Simulation summary

crystal & symmetry & case & method & remark & result & experiment \\
\hline
LiZr & P4/nmm & - & rev-vdW-DF2 & - & near-Fermi-level density of states (DOS, window half-width ≈ 0.2 eV) 0.750 states/eV per atom; mean carrier speed at the Fermi energy 2.569 10⁵ m/s & - \\
β-copper mercury iodide & - & +2.4% uniaxial strain along [110] & GLLB-SC & - & calculated bandgap energy 1.7 eV & Cu2HgI4 (I-42m): band gap 1.96 eV (film, optical measurement) \\
CaC₆ & Pm3̄m & - & r2SCAN & - & near-Fermi-level density of states (DOS, window half-width ≈ 0.2 eV) 0.503 states/eV per atom & - \\
PtS & P42/mmc & - & r2SCAN & without LO-TO splitting & highest phonon wavenumber at q = 0 (without LO–TO splitting) 473 cm-1 & - \\